Simulation summary

At the DFT-r2SCAN level, trigonal Ni2Sn3 (space group #164) (on the lattice of Ni2In3) shows a mean distance to the closest neighbouring atom of 2.616 Å and a mean first-shell distance ⟨R⟩ for the Sn site of 2.846 Å.
According to DFT-r2SCAN, trigonal GaAl3AsBi3 (space group #156) has a crystallographic density D_x of 5.930 g cm⁻³, a mean distance to the closest neighbouring atom of 2.642 Å, a unit cell dimension a of 4.372 Å, a unit-cell edge length c of 14.42 Å and an average nearest-neighbor distance at the 4-coordinate Bi site of 2.722 Å.
At the DFT-PBEsol level, hexagonal ordered Cs0.5Rb0.5ScO2 (space group #187) shows an average volume per atom of 15 Å³/atom.
According to HSEsol+SOC, MgZr2Zn (space group P4mm) has a theoretical band gap E_g of 0.0 eV.
According to DFT-PBEsol, ZrTiO4 (space group C2) (+3% biaxial strain in the (001) plane, other dimensions held) has a theoretical band gap E_g of 2.9 eV. As measured, unstrained ZrTiO4 (alloy, Pbcn) has a band gap of 3.65 eV (diffuse reflectance at room temperature).
According to DFT (LDA), monoclinic As2OSe2 (space group #12) has a m_e* of 0.24 m0.
At the DFT-HSE06 level, antiperovskite Sr3NSb (space group Pm-3m) (-3% biaxial strain in the (001) plane, other dimensions held) shows a theoretical direct gap E_g,dir of 0.743 eV. Experimentally, Sr3NSb (Pm-3m) has an optical gap of 1.15 eV (at an unstated temperature, by diffuse reflectance, on a powder).
At the PET-OMat-S+D3(BJ) (machine-learned potential) level, InGa5As6 (space group P3m1) shows a stiffness matrix element C44 of 28.91 GPa, a polycrystalline Poisson's ratio ν (Hill average) of 0.270, a Vickers hardness (empirical model) of 5.174 GPa, a speed of sound (longitudinal, polycrystalline) of 4.533 km s⁻¹, a transverse wave speed c_T in a polycrystalline solid of 2.545 km s⁻¹ and a θ_D from elastic constants of 292.8 K.
According to DFT-PBEsol, orthorhombic V2Pt (space group #69) (on the lattice of V2Ni) has a density of states within about 0.2 eV of the Fermi energy of 0.873 states/eV per atom and a Fermi-surface average of v_F of 3.687 10⁵ m/s.
At the DFT-r2SCAN level, tetragonal Ru2NiAl3 (space group #123) shows a crystallographic density D_x of 7.378 g cm⁻³, a mean distance to the closest neighbouring atom of 2.541 Å, a unit cell dimension a of 2.977 Å, a unit-cell edge length c of 8.682 Å and an average nearest-neighbor distance at the 8-coordinate Ni site of 2.545 Å.
At the DFT-r2SCAN level, orthorhombic TaIr (space group #65) shows an average volume per atom of 16 Å³/atom. Experiment gives TaIr (Pmma) a volume of 15.47 Å³/atom (diffraction).
According to DFT-r2SCAN, tetragonal Y2RuAl (space group #123) has an average volume per atom of 22 Å³/atom.
At the DFT-r2SCAN level, NbMo2Cu (space group P4/mmm) shows a theoretical band gap E_g of 0.0 eV.
At the HSE12s level, tetragonal Ti4Cr (space group #87) shows a theoretical band gap E_g of 0.0 eV.
According to DFT-r2SCAN, tetragonal SrMg2InZn (space group #107) (on the lattice of SrMg2InSn) has a density of states within about 0.2 eV of the Fermi energy of 0.608 states/eV per atom, a direction-averaged Drude plasma frequency of 5.710 eV, an in-plane Drude plasma frequency of 5.508 eV, a c-axis Drude plasma frequency of 6.092 eV, a bulk resistivity × MFP, directional mean of 11.59 10⁻¹⁶ Ω m² and a basal-plane ρλ of 11.54 10⁻¹⁶ Ω m².
According to DFT-HSE06, Cd3Zn3S2Se4 (space group P3m1) (-1.6% uniaxial strain along [1-100]) has a unit cell dimension a of 4.071 Å, a unit-cell edge length c of 20.44 Å, a crystallographic density D_x of 5.112 g cm⁻³, a mean distance to the closest neighbouring atom of 2.474 Å, a smallest first-neighbour distance of cadmium of 2.530 Å and a longest Cd–X distance (X = first-shell neighbor) of 2.654 Å.
According to PBEsol+D3(BJ)-ATM, cubic Cs2NaInH6 (space group #225) (at 4.5 GPa) has a static dielectric constant of 9.
At the DFT-PBEsol level, monoclinic La4S2TeSeH4 (space group #12) (+0.8% biaxial strain in the (001) plane) shows a static dielectric constant of 15.
According to DFT-r2SCAN, tetragonal SnGe13 (space group #119) has an average volume per atom of 24 Å³/atom.
At the DFT-HSE06 level, tetragonal rubidium telluride (space group #129) shows a theoretical direct gap E_g,dir of 2.381 eV.
At the DFT-PBEsol level, orthorhombic InAl4NAs4 (space group #44) shows an average volume per atom of 20 Å³/atom.
At the DFT-PBEsol level, orthorhombic Na2AgCl3 (space group #71) (remark: without LO-TO splitting) shows a highest-frequency Γ mode without LO–TO splitting of 196 cm^-1.
According to SevenNet-l3i5 (machine-learned potential), La2MoWN6 (space group Pm) (remark: doubtful) has a bulk modulus B_0 of 116 GPa.
According to TM, tetragonal tungsten trioxide (space group #113) (-2.25% biaxial strain in the (100) plane) (remark: doubtful: the cells may differ in a second way, such as a distortion that only some of them made, so their differences needn't come from the stated change) has a strain energy of -1.505 meV atom⁻¹.